rhombohedral NiCu$_4$Al$_2$ (R3m, #160) was studied in EAM (force field) (remark: doubtful: it relaxed to a cell whose proportions differ from the given one's by over 8%), where its lowest optical phonon at the zone centre (negative if imaginary) equals 31.72 cm⁻¹.
Within rVV10, trigonal ZrSnS$_3$Se (P3m1, #156) is found to have an energy of formation of -1.00 eV per atom.
trigonal MgCu$_5$O$_6$ (P3m1, #156) was studied in PBE, where its net moment equals 0.14 μB per atom.
Within PBEsol, C54 titanium disilicide is found to have a lattice constant a of 4.768 Å, a lattice constant b of 8.192 Å, a lattice constant c of 8.508 Å, a density of 4.159 g/cm³, a mean distance to the nearest neighbour of 2.526 Å and a shortest distance from Si to its first shell of neighbours of 2.520 Å. When it is measured, a = 4.8, b = 8.268, c = 8.552 Å (diffraction, on the paper's own axes) and the density is 4.13 g/cm³ (orthorhombic, X-ray density).